DFT results

When GaYbCsS3 (Cmcm, orthorhombic) is calculated with r2SCAN+rVV10, the total ms (with SOC) is 0.11 μB per formula unit.
We ran GW (G₀W₀@r2SCAN) on Sr2MgB2O6 (C2/m, monoclinic) and found that its theoretical energy band gap is 7.88 eV. In the lab, it shows an optical gap of 7.21 eV (single crystal, UV cut-off edge in transmission).
We ran r²SCAN on BaCaAl4 (P-3m1) and found that its wavelength of the dip in reflectivity is 550 nm and its dip reflectance is 55 %.
When AlRhVHf (F-43m, cubic) is calculated with r²SCAN, the NN Hf–Rh separation is 2.74 Å, the NN Hf–V separation is 2.74 Å and the NN V–Al separation is 2.74 Å.
We ran HSE on Ba3Ga2ZrO8 (P-3m1) and found that its theoretical energy band gap is 5.42 eV.
When ZnCu7Ca2 (P-4m2, tetragonal) is calculated with r²SCAN, the hyperbolic window width is 0.00 eV and the average interband dielectric loss factor ε″ over the 800–2500 nm band is 42.
When PuBeLaN3 (P-1, triclinic) is calculated with r²SCAN, the 5d orbital population per La atom (occupied states) is 1.3, the barycentre of the filled part of the La 5d band referenced to the valence band edge Ev is -2.95 eV, the 4f orbital population per La atom (occupied states) is 0.2, the barycentre of the filled part of the La 4f band referenced to the valence band edge Ev is -2.19 eV, the 6d orbital population per Pu atom (occupied states) is 1.6 and the barycentre of the filled part of the Pu 6d band referenced to the valence band edge Ev is -3.08 eV.
We ran r²SCAN on Na3SrB5O10 (P-1) and found that its ΔE(VB1–VB2) is 0.01 eV.